Within r²SCAN, Ra3Ac2O6 [P-3m1] is found to have an average volume per atom of 21.2 Å^3/atom.

SrMnO3 [Pm-3m, #221] was studied in r2SCAN+U+rVV10, where its heat of formation equals -2.54 eV/atom.

Fe7Ni [Im-3m, #229] was studied in r²SCAN, where its heat of formation equals -0.04 eV/atom.

ScNbGa [I4/mmm, #139] was studied in PBE, where its net spin moment equals 0.00 μ_B/atom.

Within r²SCAN, antifluorite K2PtCl6 [Fm-3m, #225] is found to have a D_calc of 3.43 g/cm^3, a formation energy ΔEcp relative to the most competing phases of -140 meV atom⁻¹ and a crystal binding energy relative to isolated atoms of 3.15 eV/atom. Experimentally, it has a density of 3.499 g/cm³ (cubic, 297 K).

Cs2CdPtCl6 [I4/mmm, #139] was studied in r²SCAN, where its D_calc equals 4.35 g/cm^3, its formation energy ΔEcp relative to the most competing phases equals 79 meV atom⁻¹ and its crystal binding energy relative to isolated atoms equals 3.10 eV/atom.

Within r2SCAN+rVV10, KO3 [I4/mcm, #140] is found to have a largest local moment of 0.30 μ_B, a volume magnetization μ0M of 0.00 T and an energy of the lowest non-ferromagnetic order relative to the ferromagnetic state of -2 meV per magnetic atom.

Within r²SCAN, CsYTe2 [R-3m] is found to have a heat of formation of -1.67 eV/atom.

Within PBE, KCr2F5 [P4/mmm, #123] is found to have an average volume per atom of 13.9 Å^3/atom.

Within HSE06, CaAuSb [F-43m, #216] is found to have an average volume per atom of 25.8 Å^3/atom. When CaAuSb (P63/mmc) is measured, the volume is 23.85 Å³/atom (diffraction).

Sc6ZrAs3 [P6_3mc, #186] was studied in r²SCAN, where its heat of formation equals -0.99 eV/atom.

Within HSE06+D3, TlSe [I4/mcm, #140] is found to have a theoretical band gap of 0.32 eV. When TlSe (I4/mcm) is measured, the band gap is 0.75 eV (tetragonal).

ordered Ba0.5Sr0.5ReO3 [P4/mmm, #123] was studied in r²SCAN, where its average volume per atom equals 12.9 Å^3/atom.

EuCN2 [R-3m, #166] was studied in PBE, where its D_calc equals 4.75 g/cm^3, its formation energy ΔEcp relative to the most competing phases equals -195 meV atom⁻¹, its crystal binding energy relative to isolated atoms equals 5.88 eV/atom and its D(EF) equals 0.05 per eV per atom.

Within r²SCAN, Ra5SbSe4 [C2/m, #12] is found to have an average volume per atom of 41.8 Å^3/atom.

mohite (Cu2SnS3) was studied in r²SCAN, where its D_calc equals 4.73 g/cm^3, its formation energy ΔEcp relative to the most competing phases equals 20 meV atom⁻¹ and its crystal binding energy relative to isolated atoms equals 3.72 eV/atom. Measurements on Cu2SnS3 (Cc) find a density of 4.708 g/cm³ (monoclinic, single crystal, X-ray density).

Within r²SCAN, MgCo2P2 [I4/mmm] is found to have a G-modulus of 77 GPa and an elastic modulus of 199 GPa.

LiCl·H2O [Cmcm] was studied in DD-r2SCANH, where its theoretical band gap equals 9.19 eV.

LuB3O6 [Cc, #9] was studied in PBE, where its heat of formation equals -2.57 eV/atom.

Na2TiO3 [C2/c] was studied in HSE06, where its theoretical minimum direct band gap equals 5.52 eV.

Ba2BeSi2O7 [P-421m] was studied in r²SCAN, where its net spin moment equals 0.00 μ_B/atom.

Within r²SCAN, Mn2Pd2SbTe [P-4m2, #115] is found to have a theoretical band gap of 0.00 eV.

Sr2(HSO4)2(SO4) [C2/c, #15] (start: r²SCAN) was studied in G0W0@r2SCAN, where its smallest direct energy gap from single-shot GW with r²SCAN orbitals and eigenvalues equals 9.60 eV and its difference between the direct and fundamental band gaps (G0W0 from r2SCAN) equals 0.12 eV.

Gd2ScB6 [P6/mmm, #191] was studied in PBE, where its G-modulus equals 147 GPa and its elastic modulus equals 338 GPa.